{"compound": "BiSbTe3", "system": "sheet, -1% biaxial strain in its plane", "method": "GGA-PBEsol", "average distance from each atom to its closest neighbor [Å]": 3.005, "distance between the outermost atomic planes [Å]": 7.515, "smallest first-neighbour distance of bismuth [Å]": 3.047, "longest center-to-vertex distance in the Bi coordination polyhedron [Å]": 3.193}
{"compound": "ordered Mg0.5Cd0.5Te", "space_group": "No. 156", "system": "+1.5% shear strain between [1-100] and [0001]", "method": "SevenNet-0 (machine-learned potential)", "E_strain [meV per atom]": 0.240, "shear stress component [GPa]": 0.145}
{"compound": "ordered Mg0.5Cd0.5WO4", "space_group": "No. 3", "method": "CHGNet 0.3.0 (machine-learned potential)", "K0 [GPa]": 106}
{"compound": "PtPdGeSi", "space_group": "No. 26", "method": "RPBE", "V/N [A^3/atom]": 16.4}
{"compound": "Hf3Co3GeSi2", "space_group": "P-62m", "method": "GGA-PBE", "computed bandgap [eV]": 0.00}
{"compound": "HfCrN2", "space_group": "P-6m2", "system": "on the lattice of HfWN2", "method": "GGA-PBEsol", "remark": "doubtful", "electronic density of states near the Fermi level (within about 0.2 eV) [states/eV per atom]": 0.424, "mean magnitude of the group velocity on the Fermi surface [10⁵ m/s]": 1.508}
{"compound": "ordered ZnS0.25Se0.25Te0.5", "space_group": "No. 160", "method": "MACE-MPA-0 (machine-learned potential)", "K0 [GPa]": 47}
{"compound": "ScCu3Se3", "space_group": "R-3", "system": "at 10 GPa", "method": "mBJ", "conduction-band effective mass [m₀]": 0.98}
{"compound": "Si2GeSn", "space_group": "Pmm2", "system": "+3% uniaxial strain along [001]", "method": "PET-OMAD-S (machine-learned potential)", "V/N [A^3/atom]": 24.1}
{"compound": "Hf2TiO6", "space_group": "P-3m1", "method": "PW91", "computed bandgap [eV]": 1.81}
{"compound": "ordered Sn0.25Ge0.5Si0.25", "space_group": "No. 8", "system": "R3m order with 75% unlike pairs", "method": "PET-MAD-S 1.6 (machine-learned potential)", "V/N [A^3/atom]": 25.1}
{"compound": "ordered TiTaSi1.5Ge0.5", "space_group": "No. 25", "method": "GGA-PBE", "electronic density of states near the Fermi level (within about 0.2 eV) [states/eV per atom]": 0.453}
{"compound": "low quartz (silica)", "method": "GGA-PBE", "V/N [A^3/atom]": 12.6, "measured": "volume 12.56 Å³/atom (diffraction)"}
{"compound": "ordered Mg0.2Cd0.8O", "space_group": "No. 82", "method": "GGA-PBEsol", "remark": "doubtful: the gap is so narrow that the bands may be inverted", "conduction-band effective mass [m₀]": 0.06}
{"compound": "HfGeSi4N8", "space_group": "R3m", "system": "-3% biaxial strain in the (10-10) plane, other dimensions held", "method": "r²SCAN", "directionally averaged hole effective mass (harmonic mean) [m₀]": 0.709}
{"compound": "ordered FeGa0.6Al0.4", "space_group": "No. 12", "method": "GGA-PBEsol", "total density of states (TDOS) at EF [states/eV per atom]": 0.957, "electron spin polarization in an energy window around EF [%]": -65.85, "maximum local spin moment [μB]": 1.827}
{"compound": "Hf6CN5", "space_group": "No. 12", "method": "PET-OMAD-S (machine-learned potential)", "lowest ω_opt(Γ) (< 0 if imaginary) [cm^-1]": 123.7}
{"compound": "AuInCl4 (gold indium chloride)", "space_group": "No. 12", "method": "GW (G₀W₀@PBE)", "computed Eg^dir [eV]": 2.484}
{"compound": "perovskite potassium magnesium hydride", "system": "+1.5% biaxial strain in the (001) plane, other dimensions held", "method": "GGA-PBE", "remark": "without LO-TO splitting", "top zone-centre optical mode [cm^-1]": 1150}
{"compound": "LaCo2C2 (lanthanum cobalt carbide)", "space_group": "No. 139", "method": "r²SCAN", "V/N [A^3/atom]": 12.1}
{"compound": "V-Mn-Fe compound V2MnFe", "space_group": "No. 123", "method": "GGA-PBEsol", "mass per unit volume [g/cm³]": 7.764, "average distance from each atom to its closest neighbor [Å]": 2.450, "a-axis lattice constant [Å]": 2.838, "length of lattice vector c [Å]": 5.647, "Fe-site bond length averaged over the 8 nearest neighbours [Å]": 2.462}
{"compound": "TiWSi4 (titanium tungsten silicide)", "space_group": "No. 38", "system": "+1% uniaxial strain along [100]", "method": "GGA-PBEsol", "electronic density of states near the Fermi level (within about 0.2 eV) [states/eV per atom]": 0.523, "E_strain [meV per atom]": 0.675, "uniaxial stress (tension positive) [GPa]": 1.645}
{"compound": "NaAlAsI", "space_group": "No. 69", "system": "-0.5% biaxial strain in the (010) plane", "method": "HSE06@PBE", "computed Eg^dir [eV]": 2.112}
{"compound": "WV3O8 (tungsten vanadium oxide)", "space_group": "No. 65", "method": "HSEsol", "net magnetization [μB per atom]": 0.42}
{"compound": "Ba2LaNbO6 (barium lanthanum niobium oxide)", "space_group": "No. 225", "method": "GGA-PBEsol", "formation energy [eV/atom]": -3.06}
{"compound": "Ge2SbAsTe5", "space_group": "No. 156", "method": "DFT-LDA", "formation energy [eV/atom]": -0.08}
{"compound": "Li2Co3TaO8", "space_group": "R-3m", "method": "PET-OMat-S (machine-learned potential)", "lowest ω_opt(Γ) (< 0 if imaginary) [cm^-1]": 91.62}
{"compound": "Li6NBr3", "space_group": "No. 87", "system": "-1.5% uniaxial strain along [100]", "method": "GGA-PBE", "V/N [A^3/atom]": 17.8, "measured": "unstrained Li6NBr3 (Fm-3m): volume 17.59 Å³/atom (diffraction)"}
{"compound": "TiSnS4", "space_group": "Imma", "system": "+1.5% biaxial strain in the (100) plane", "method": "GGA-PBE", "E_strain [meV per atom]": 2.395, "average of the two in-plane principal stresses (tension taken as positive) [GPa]": 1.242}
{"compound": "LaTiNO2", "space_group": "No. 24", "method": "GGA-PBE", "V/N [A^3/atom]": 12.5}
{"compound": "Zr3NbC4 (zirconium niobium carbide)", "space_group": "No. 166", "system": "+1% biaxial strain in the (0001) plane", "method": "GGA-PBE", "electronic density of states near the Fermi level (within about 0.2 eV) [states/eV per atom]": 0.275, "E_strain [meV per atom]": 3.838, "average of the two in-plane principal stresses (tension taken as positive) [GPa]": 4.953}
{"compound": "CdCuO2 (cadmium copper oxide)", "space_group": "No. 11", "method": "GGA-PBE", "electronic density of states near the Fermi level (within about 0.2 eV) [states/eV per atom]": 0.201}